DFT results

ZrNbPd12Sb2 (space group I4/mmm), -0.8% uniaxial strain along [100]; DFT-PBEsol; DOS within ~0.4 eV of E_F: 0.497 states/eV per atom; total energy per atom referenced to zero strain: 0.404 meV/atom; axial stress under uniaxial loading (tensile positive): -1.014 GPa
ZnSc2O (space group R-3m); DFT-r2SCAN; E_f: -1.70 eV/atom
InAl2C (space group P63/mmc); r2SCAN+D4; E_f: -0.07 eV/atom
Ti3ZrRu4 (space group C2/m); DFT-PBEsol; B_0: 221 GPa
Sc6Ru4FeCo (space group P4/mmm), +3% uniaxial strain along [100]; PBEsol+SOC; DOS within ~0.4 eV of E_F: 0.913 states/eV per atom; highest spin magnetic moment among all atomic sites: 1.810 μ_B; largest magnitude of the atomic orbital moment μ_L: 0.082 μ_B
Cd3NbAu4 (space group P4/mmm); DFT-HSE06; E_f: -0.18 eV/atom
CdAl2O4 (space group Imma), +3% biaxial strain in the (001) plane; DFT-r2SCAN; electron effective mass m*: 0.31 m_0
Fe2YO (space group Imma), -1.5% uniaxial strain along [010], other dimensions held; DFT-PBEsol; magnetic moment per atom: 0.15 μB/atom
Al3As2Sb (space group Immm); PBEsol+D3; DOS within ~0.2 eV of E_F: 0.351 states/eV per atom
Ti5Co6Ni (space group Immm), at 4.5 GPa; DFT-r2SCAN; V/N: 12.0 Å3/atom
CsSnBr3 (space group P4/mbm), +1.5% biaxial strain in the (001) plane; M06-2X; computed lowest direct band-gap energy E_dir: 3.359 eV
chalcopyrite AgAlS2; PET-OMAD-S (machine-learned potential); V/N: 20.7 Å3/atom; vs expt.: volume = 20.80 Å³/atom (diffraction)
Mo4Fe (space group I4/m); PET-OMat-S (machine-learned potential); B_0: 214 GPa
Sr3Sc2O7 (space group I4/mmm); DFT-PBEsol (remark: doubtful: the average over energy may be far from the value at the Fermi level itself, and can even change the other way); DOS within ~0.4 eV of E_F: 0.895 states/eV per atom
Ag2GeTe3 (space group Cmc21), -4.5% biaxial strain in the (100) plane; DFT-r2SCAN; total energy per atom referenced to zero strain: 24.16 meV/atom; ⟨σ_∥⟩ (tension positive): -2.352 GPa
AlTa2W8 (space group C2/m); r2SCAN+SOC (remark: doubtful: it includes the strain energy of another functional's geometry); E_f: -0.02 eV/atom